Computed values

Rh2Cd2Ge (C2/m, monoclinic) by HSE12s -> atomic volume 17.6 Å^3/atom
D03 WTa3 by HSE06 hybrid DFT -> atomic volume 17.4 Å^3/atom
AlGa3AsSb3 (P3m1, trigonal) by mBEEF -> atomic volume 27.5 Å^3/atom
AgEuSeF (P4/nmm, tetragonal) by HSE06 hybrid DFT -> atomic volume 20.2 Å^3/atom; vs experimental value: volume 19.89 Å³/atom (293 K, diffraction)
diindium trisulfide (C2/m, monoclinic) by GGA-PBEsol -> atomic volume 22.8 Å^3/atom; vs experimental value: In2S3 (R-3c): volume 21.83 Å³/atom (diffraction)
SnGeSi (P-3m1) by AM05 -> atomic volume 25.7 Å^3/atom
Na6K3As2P (Immm, orthorhombic), -3% (010) biaxial strain by PET-OMat-S (machine-learned potential) -> atomic volume 24.4 Å^3/atom
ZrTi2N3 (I4/mmm, tetragonal) by PET-OMAD-S (machine-learned potential) -> atomic volume 10.3 Å^3/atom
Y3TaSe7 (Cmcm) by r2SCAN meta-GGA -> atomic volume 26.6 Å^3/atom
AuAgPt2Zr8 (I4/mmm, tetragonal) by HSE06 hybrid DFT -> atomic volume 20.6 Å^3/atom
AlCdAsSe (R3m, rhombohedral) by PET-MAD-S 1.6 (machine-learned potential) -> atomic volume 25.5 Å^3/atom
V2TiSb (P42/mmc, tetragonal) by r2SCAN meta-GGA -> atomic volume 15.6 Å^3/atom
SnCSi6 (Pmm2, orthorhombic) by HSE06 hybrid DFT -> atomic volume 18.4 Å^3/atom
Ga6PAs4Sb (P3m1, trigonal) by GFN1-xTB (tight binding) -> atomic volume 24.5 Å^3/atom
LuLiC2O6 (R-3, rhombohedral), +1.6% strain applied along the [0001] axis by GGA-PBEsol -> atomic volume 10.5 Å^3/atom
SnMg4S3Se2 (Imm2, orthorhombic) by r2SCAN meta-GGA -> atomic volume 20.3 Å^3/atom